crystal	symmetry	case	theory	remark	result	experimental value
O4 Ti1 W1(0 1 0)	Cmmm	film thickness 6.9 Å	r²SCAN	-	calculated bandgap energy 0.00 eV	-
rutile TiO$_{2}$	P4$_{2}$/mnm	vanadium replacing Ti, sublattice concentration 1/8	r²SCAN	-	M$_{tot}$ per cell 1 μ_B; maximum site-projected spin moment 0.795 μ_B	-
zinc-blende ZnS	F-43m	(110) surface, 9.6 Å film	PBEsol+D3	-	electron affinity (EA) 3.42 eV	electron affinity = 3.8 eV ((110) face, photoemission ionisation energy minus band gap)
Ga2 In1 Mn3 Ni6(10$\bar{1}$0)	P$\bar{3}$m1	film thickness 3.6 Å	PET-OMat-S (machine-learned potential)	-	surface energy 1.77 J/m²	-
MoN	P63/mmc	(10-10) surface, 7.4 Å film	r2SCAN+rVV10	-	DOS within ~0.2 eV of E$_{F}$ 0.572 states/eV per atom	-
ordered AgBr$_{0.5}$Cl$_{0.5}$	P4/mmm	-	GFN1-xTB (tight binding)	-	ΔE$_{mix}$ vs. Fm$\bar{3}$m AgCl and Fm$\bar{3}$m AgBr -3.246 meV/atom	-
S1 Se5 Sn3	P31m	two-dimensional (2D) nanosheet, 2-layer-thick film	PBE0@PBE	-	calculated bandgap energy 2.23 eV	bulk S1 Se5 Sn3 (alloy, P-3m1): optical gap = 1.41 eV (300 K, piezoreflectance)
Al1 Ga1 O3	R3c	-	LDA	-	calculated largest spacing between adjacent energy levels near the Fermi level 3.897 eV; calculated energy gap between occupied and unoccupied states 3.897 eV	Al1 Ga1 O3 (alloy, R-3c): band gap = 6.45 eV (film, XPS energy-loss onset)
ordered In$_{0.6}$Al$_{0.4}$P	Cm	neutral P monovacancy (VP) (site 3 of 5), 30-atom host supercell	revPBE+D3(BJ)	doubtful	M$_{tot}$ per cell 1 μ_B	-
ordered Cd$_{0.6}$Hg$_{0.4}$Te(1 0 0)	I$\bar{4}$m2	film thickness 4.6 Å	GGA-PBEsol	-	valence band maximum below the vacuum level 5.20 eV	-
Cd	I4/mmm	(001) surface, 7.2 Å film	GGA-PBEsol	-	workfunction 4.03 eV	Cd (P63/mmc): work function = 4.1 eV (value at 0 K)
rutile-type RuO$_{2}$(0 0 1)	-	film thickness 10.8 Å	GGA-PBEsol	-	DOS within ~0.2 eV of E$_{F}$ 0.435 states/eV per atom	-
Ge2 O8 Si1 Sn1	P2	-	rigid-ion Morse (force field)	-	bulk modulus 203 GPa	-
Co6 Ge1 Ni2 Si3	Pm	-	GGA-PBEsol	-	net spin moment 0.17 μB per atom	-
Cu3 Pt1(1 0 0)	P2/m	film thickness 8.4 Å	GGA-PBEsol	doubtful: it includes the strain energy of another functional's geometry	surface energy 2.49 J/m²	-
HfZrSi2	P21/c	(001) surface, 12.2 Å film	GGA-PBEsol	-	average nearest-neighbor distance 2.544 Å; height difference between the highest and lowest nuclei in the film 11.03 Å; minimum atomic pair distance r$_{min}$ 2.404 Å	-